Computed values

formula; space group; system; method; remark; result; lab value
BiSbTe3; -; neutral vacancy on the Te sublattice (VTe) (next to 3 Bi and 3 Sb) in a sheet, 35-atom simulation cell; PBE; -; electron affinity χ 4.21 eV; -
CaMgO4; P21/c; -; PBE; doubtful: it includes the strain energy of another functional's geometry; E_form -1.81 eV per atom; -
aluminum antimonide(110) surface; -; slab thickness = 8.7 Å; HSE06@PBE; -; IP 5.19 eV; ionisation energy = 5.22 eV (single crystal, (110) face, 2e+17 carriers per cm³, 300 K, p-type, photoemission threshold)
rock-salt TiN; Fm-3m; (110) surface, 7.5 Å film; PBE; -; "mean nearest-neighbour distance 2.026 Å; film thickness (nucleus to nucleus) 5.931 Å; shortest interatomic contact 1.982 Å"; -
Cu3Au-type VIr3(111) surface; -; slab thickness = 8.8 Å; PET-MAD-S 1.6 (machine-learned potential); -; surface energy σ 2.71 J m-2; -
GeBi2Te4; #160; -; MS2; doubtful: it includes the strain energy of another functional's geometry; E_form -0.15 eV per atom; GeBi2Te4 (R-3m): formation enthalpy = -114 kJ/mol, or -0.169 eV/atom
InP; -; (110) film, about 10 Å thick, with As for the outermost P; r²SCAN+rVV10; -; IP 5.17 eV; -
carbon; #227; -; GW (G0W0 from PBEsol); -; theoretical bandgap energy 5.42 eV; band gap = 5.47 eV (diamond)
ordered Hf0.75Zr0.25O2; #38; Sc incorporated on the Hf sublattice (ScHf) (site 1 of 2), substituted fraction x = 1/6; PET-OMat-S (machine-learned potential); -; ΔE_sub 2.78 eV; -
ordered Cd0.6Hg0.2Mg0.1Zn0.1Te; #6; -; PET-MAD-S 1.6 (machine-learned potential); -; "Voigt–Reuss–Hill shear modulus 12.42 GPa; E_VRH 33.65 GPa; Γ-point frequency of the computational cell's topmost phonon branch 257.5 1/cm; alloy formation enthalpy from the R3m parent compounds Cd3HgZnTe5 and Cd3HgMgTe5 -0.448 meV per atom"; -
C54 titanium digermanide(100) surface; -; slab thickness = 7.4 Å; revPBE; -; DOS within ~0.2 eV of EF 0.814 states/eV per atom; -
GaBP2; R3m; In substituting for Ga, 1 in 7; LDA; -; "lattice parameter along the a axis 3.507 Å; lattice parameter c 17.63 Å; ⟨d⟩ from the doped site to its 4 NNs 2.396 Å; per-atom volume change ΔV/V0 2.030 %"; -
tungsten disulfide; -; vanadium incorporated on the W sublattice in a sheet, 25% V substitution; WC; -; "theoretical widest band gap in the vicinity of the Fermi level 1.469 eV; theoretical HOMO-LUMO energy gap ΔEHL 0.000 eV"; -
GeSi2N4; Pm; neutral N vacancy (site 4 of 8), 28-atom cell, from the pure elements; PBE+D3(BJ); doubtful: it includes the strain energy of another functional's geometry; formation energy 5.53 eV; -
ScInSiGeO7; #1; -; LDA; -; theoretical bandgap energy 3.35 eV; -
rock-salt magnesium sulfide(001) surface; -; slab thickness = 10.4 Å; PBE; -; electron affinity χ 2.70 eV; -
chalcopyrite copper gallium diselenide(110) surface; -; slab thickness = 10.0 Å; r²SCAN+D3(BJ); -; theoretical bandgap energy 1.42 eV; bulk CuGaSe2 (chalcopyrite, I-42d): band gap = 1.72 eV
GaAlO3; #1; neutral vacancy on the O sublattice (VO) (site 2 of 6), 30-atom supercell, elemental reference states; LDA; doubtful: it includes the strain energy of another functional's geometry; formation energy 7.03 eV; -
ordered Ge0.5Si0.5O2; #7; -; PBE; -; "lattice parameter along the a axis 5.109 Å; cell parameter along the b axis 7.164 Å; lattice parameter c 5.220 Å"; -
Ca4SiI3Br; #215; -; HSE06; -; theoretical bandgap energy 1.19 eV; -
ordered In0.5Ga0.5N(11-20) surface; #156; slab thickness = 10.1 Å; PBEsol; -; "mean nearest-neighbour distance 1.959 Å; film thickness (nucleus to nucleus) 8.770 Å; shortest interatomic contact 1.849 Å"; -
ordered Zr0.2Ti0.8N(001) surface; #71; slab thickness = 15.3 Å; r²SCAN; -; DOS within ~0.2 eV of EF 0.442 states/eV per atom; -
rutile GeO2; P42/mnm; (110) surface, 6.3 Å film; MACE-MPA-0 (machine-learned potential); -; surface energy σ 0.78 J m-2; -
rubidium oxide; #166; -; HSE06@PBE; -; theoretical bandgap energy 1.50 eV; -